Calculated properties

Crystal  Symmetry  Method  Average volume per atom [A^3/atom]  measured
CoPd4Pt4  Cm, #8  EAM (force field)  14  -
ordered YGa1.5Sc0.5N3  C2, #5  DFT (PBEsol)  11  -
Sb2SnSr2  Cmc2_1, #36  hybrid DFT (HSE06)  35  -
FeO6RuSr2  Fm-3m, #225  DFT (r2SCAN)  12  -
Ir4NiPdSi4  C2/m, #12  DFT (PBEsol)  14  -
RuTe3V  R-3, #148  PET-OMat-S (machine-learned potential)  23  -
AlCo2Si2  P-3m1, #164  SevenNet-l3i5 (machine-learned potential)  12  -
Ni3Ti2  C2/m, #12  r2SCAN+rVV10  12  -
ordered SrSe0.8Te0.2  I4/m, #87  DFT (r2SCAN)  32  -
Pb3SSe2  C2/c, #15  DFT (r2SCAN)  29  -
CuGeSr  I4_1md, #109  r2SCAN+D3(BJ)-ATM  23  -
FeHf4Si  P4/mcc, #124  SevenNet-l3i5 (machine-learned potential)  19  -
Mn2SSe2  R-3m, #166  r2SCAN+rVV10  20  -
HgZnO2  R-3m  r2SCAN+D3(BJ)  13  -
Rb2NaLiTe2  P-4m2  PET-MAD-S 1.6 (machine-learned potential)  35  -
La2Co2Pb3GeSi2  C2  DFT (r2SCAN)  22  -
Ir8Ni3  C2/m, #12  MACE-MPA-0 (machine-learned potential)  14  -
Ca2CdSb2  Pnma, #62  DFT (PBEsol)  28  volume 29.25 Å³/atom (120 K, diffraction)
Li2ZrF6  P-31m  PET-OMat-S (machine-learned potential)  12  volume 11.12 Å³/atom (diffraction)
YAl5N6  P2/m  PET-MAD-S 1.6 (machine-learned potential)  9  -
HfPd2P2  P-3m1  r2SCAN-L  17  -
BaLa2MgO5  Immm, #71  DFT (r2SCAN)  16  -
Ba2MnSi3  Fmmm, #69  hybrid DFT (HSE06)  27  -
Ag2CaSe4Te  Imma, #74  PET-OMAD-S (machine-learned potential)  23  -
CsInBiH  P3m1  PET-MAD-S 1.6 (machine-learned potential)  33  -
Ba2S3Y  P-3m1, #164  DFT (PBEsol)  27  -
CsRbAu2O2  Immm  optB88-vdW  25  -
ZnAl2Se4  Fd-3m  hybrid DFT (HSE06)  21  ZnAl2Se4 (I-4): volume 23.58 Å³/atom (diffraction)
AlBaCa2  P2_1/m, #11  PET-OMat-S (machine-learned potential)  40  -
TiHf2NbC4  R3m  PET-OMAD-S (machine-learned potential)  11  -
ordered PbSnSe0.5Te0.25S1.25  Immm, #71  PET-OMAD-S (machine-learned potential)  26  -
Al3Co4Ni  R3m, #160  PET-OMat-S (machine-learned potential)  12  -